We ran GGA-PBEsol on marcasite RuP$_{2}$ and found that its density ρ is 6.317 g/cm3, its mean nearest-neighbour distance is 2.271 angstrom, its unit-cell parameter a is 5.103 angstrom, its cell parameter along the b axis is 5.869 angstrom, its c-axis length is 2.862 angstrom and its average of the 6 shortest interatomic distances from the Ru site is 2.353 angstrom. In the lab, it shows a density of 6.26 g/cm³ (loellingite, 298 K) and a = 5.117, b = 5.891, c = 2.871 Å (diffraction, on the paper's own axes).

We ran GGA-PBE on rhombohedral BaCaF$_{2}$Cl$_{2}$ (R$\bar{3}$m) and found that its density ρ is 3.189 g/cm3, its mean nearest-neighbour distance is 2.749 angstrom, its unit-cell parameter a is 4.180 angstrom, its c-axis length is 29.56 angstrom and its average of the 6 shortest interatomic distances from the Ca site is 2.515 angstrom.

We ran GGA-PBEsol on orthorhombic Au$_{2}$SiCO (Amm2) and found that its density ρ is 10.92 g/cm3, its mean nearest-neighbour distance is 2.004 angstrom, its unit-cell parameter a is 10.89 angstrom, its cell parameter along the b axis is 2.563 angstrom, its c-axis length is 9.812 angstrom and its average of the 9 shortest interatomic distances from the Si site is 2.791 angstrom.

When cubic Ba$_{2}$TiNbO$_{6}$ (Fm$\bar{3}$m) is calculated with GGA-PBEsol, the density ρ is 6.466 g/cm3, the mean nearest-neighbour distance is 2.181 angstrom, the unit-cell parameter a is 8.069 angstrom and the average of the 6 shortest interatomic distances from the Nb site is 2.023 angstrom.

When rhombohedral Mg$_{4}$Zn$_{3}$O$_{7}$ (R$\bar{3}$m) (R-3m order with 29% unlike pairs) is calculated with GGA-PBE, the density ρ is 4.881 g/cm3, the mean nearest-neighbour distance is 2.133 angstrom, the unit-cell parameter a is 3.033 angstrom and the c-axis length is 51.91 angstrom.

We ran GGA-PBE on orthorhombic Pb$_{2}$ZrRuO$_{6}$ (Pmm2) and found that its density ρ is 8.396 g/cm3, its mean nearest-neighbour distance is 2.113 angstrom, its unit-cell parameter a is 4.089 angstrom, its cell parameter along the b axis is 8.220 angstrom, its c-axis length is 4.135 angstrom and its average of the 6 shortest interatomic distances from the Ru site is 2.040 angstrom.

When orthorhombic HfZrNb$_{2}$O$_{8}$ (Pmm2) is calculated with GGA-PBEsol, the density ρ is 7.602 g/cm3, the mean nearest-neighbour distance is 2.048 angstrom, the unit-cell parameter a is 3.553 angstrom, the cell parameter along the b axis is 7.085 angstrom, the c-axis length is 5.063 angstrom and the average of the 4 shortest interatomic distances from the Nb site is 2.042 angstrom.

When cubic Mo$_{3}$Ag (Pm$\bar{3}$m) is calculated with GGA-PBEsol, the density ρ is 10.70 g/cm3, the mean nearest-neighbour distance is 2.790 angstrom, the unit-cell parameter a is 3.945 angstrom and the average of the 12 shortest interatomic distances from the Ag site is 2.790 angstrom.

We ran GGA-PBE on CuAl2-type Ta$_{2}$Ni and found that its density ρ is 14.79 g/cm3, its mean nearest-neighbour distance is 2.572 angstrom, its unit-cell parameter a is 6.232 angstrom, its c-axis length is 4.863 angstrom and its average of the 10 shortest interatomic distances from the Ni site is 2.600 angstrom. As measured, it has a = 6.216, c = 4.872 Å (diffraction).

We ran rVV10 on α-CoI$_{2}$ (remark: not the ground state) and found that its density ρ is 5.650 g/cm3, its mean nearest-neighbour distance is 2.803 angstrom, its unit-cell parameter a is 4.036 angstrom, its c-axis length is 6.515 angstrom and its average of the 3 shortest interatomic distances from the I site is 2.803 angstrom. Experimentally, it has a density of 5.584 g/cm³ (α) and a = 3.97, c = 6.66 Å (CdI2 type (C6)).

We ran GGA-PBEsol on wurtzite InSb and found that its density ρ is 5.673 g/cm3, its mean nearest-neighbour distance is 2.820 angstrom, its unit-cell parameter a is 4.597 angstrom, its c-axis length is 7.566 angstrom and its average of the 4 shortest interatomic distances from the Sb site is 2.823 angstrom. Measurements on InSb (F-43m) find a density of 5.775 g/cm³ (298 K). Measurements on InSb (P63mc) find a = 4.571, c = 7.522 Å (nanostructure, X-ray diffraction).

We ran GGA-PBE on hexagonal CuH (P6$_{3}$mc) and found that its density ρ is 6.592 g/cm3, its mean nearest-neighbour distance is 1.741 angstrom, its unit-cell parameter a is 2.864 angstrom, its c-axis length is 4.578 angstrom and its average of the 4 shortest interatomic distances from the H site is 1.742 angstrom. In experiments on it, the density is 6.39 g/cm³ (wurtzite) and a = 2.893, c = 4.614 Å (wurtzite).

We ran GGA-PBE on SrCaHfBiO6 (F-43m) and found that its density ρ is 6.647 g/cm3, its mean nearest-neighbour distance is 2.255 angstrom, its unit-cell parameter a is 8.484 angstrom and its average of the 6 shortest interatomic distances from the Bi site is 2.192 angstrom.

When FeSi-type RuSi (P2$_{1}$3) (-0.75% biaxial strain in the (110) plane) is calculated with GGA-PBE, the density ρ is 8.162 g/cm3, the mean nearest-neighbour distance is 2.388 angstrom, the distance from ruthenium to the closest atom in its first coordination shell is 2.381 angstrom, the longest Ru–neighbour distance in the first coordination sphere is 2.906 angstrom and the ε$_{zz}$ (z normal to the (110) plane) is 0.559 %. Experiment gives unstrained RuSi (FeSi type, P213) a density of 8.25 g/cm³.

We ran GGA-PBE on Al4PAs2Sb (Pm) and found that its density ρ is 3.501 g/cm3, its mean nearest-neighbour distance is 2.467 angstrom, its unit-cell parameter a is 5.791 angstrom, its cell parameter along the b axis is 4.098 angstrom, its c-axis length is 8.206 angstrom and its interaxial angle β in the conventional cell is 90.03 deg.

We ran GGA-PBEsol on orthorhombic FeTe$_{2}$ and found that its density ρ is 8.451 g/cm3, its mean nearest-neighbour distance is 2.515 angstrom, its unit-cell parameter a is 5.174 angstrom, its cell parameter along the b axis is 6.162 angstrom, its c-axis length is 3.834 angstrom and its average of the 4 shortest interatomic distances from the Te site is 2.623 angstrom. As measured, it has a density of 8.094 g/cm³ (300 K) and a = 5.26 Å (ε, oP6, on the paper's own axes).

When tetragonal CsAlF$_{4}$ (I$\bar{4}$m2) is calculated with GGA-PBEsol, the density ρ is 3.409 g/cm3.

When trigonal MgGe$_{2}$Br$_{6}$ (P$\bar{3}$m1) is calculated with rVV10, the density ρ is 4.128 g/cm3, the mean nearest-neighbour distance is 2.811 angstrom, the unit-cell parameter a is 3.987 angstrom, the c-axis length is 18.96 angstrom and the average of the 6 shortest interatomic distances from the Mg site is 2.734 angstrom.

We ran GGA-PBE on tetragonal BaSrZr$_{2}$O$_{6}$ (P4/mmm) and found that its density ρ is 5.636 g/cm3, its mean nearest-neighbour distance is 2.266 angstrom, its unit-cell parameter a is 4.201 angstrom, its c-axis length is 8.402 angstrom and its average of the 6 shortest interatomic distances from the Zr site is 2.101 angstrom.

We ran GGA-PBEsol on tetragonal ordered Hg$_{0.5}$Zn$_{0.5}$Te (P$\bar{4}$m2) and found that its density ρ is 6.956 g/cm3, its mean nearest-neighbour distance is 2.687 angstrom, its unit-cell parameter a is 4.441 angstrom, its c-axis length is 6.307 angstrom and its average of the 4 shortest interatomic distances from the Hg site is 2.804 angstrom.

We ran GGA-PBEsol on monoclinic Li$_{3}$TaNb$_{2}$O$_{9}$ (Cm) and found that its density ρ is 4.796 g/cm3, its mean nearest-neighbour distance is 1.905 angstrom, its unit-cell parameter a is 5.645 angstrom, its cell parameter along the b axis is 16.52 angstrom, its c-axis length is 3.950 angstrom and its interaxial angle β in the conventional cell is 92.10 deg.

When hexagonal SrGa$_{2}$ (P6/mmm) is calculated with GGA-PBEsol, the density ρ is 5.017 g/cm3, the mean nearest-neighbour distance is 2.791 angstrom, the unit-cell parameter a is 4.291 angstrom, the c-axis length is 4.712 angstrom and the average of the 12 shortest interatomic distances from the Sr site is 3.419 angstrom. Experiment gives it a = 4.344, c = 4.732 Å (AlB2 type).

When tetragonal PdFePt$_{3}$Ni$_{3}$ (P$\bar{4}$m2) is calculated with GGA-PBE, the density ρ is 14.21 g/cm3, the mean nearest-neighbour distance is 2.601 angstrom, the unit-cell parameter a is 3.784 angstrom, the c-axis length is 7.537 angstrom and the average of the 12 shortest interatomic distances from the Pd site is 2.736 angstrom.

When trigonal SnO$_{2}$ (P3$_{2}$21) is calculated with GGA-PBEsol, the density ρ is 5.071 g/cm3, the mean nearest-neighbour distance is 1.957 angstrom, the unit-cell parameter a is 5.228 angstrom, the c-axis length is 6.256 angstrom and the average of the 4 shortest interatomic distances from the Sn site is 1.963 angstrom. Measurements on SnO2 (cassiterite, P42/mnm) find a density of 6.95 g/cm³ (single crystal).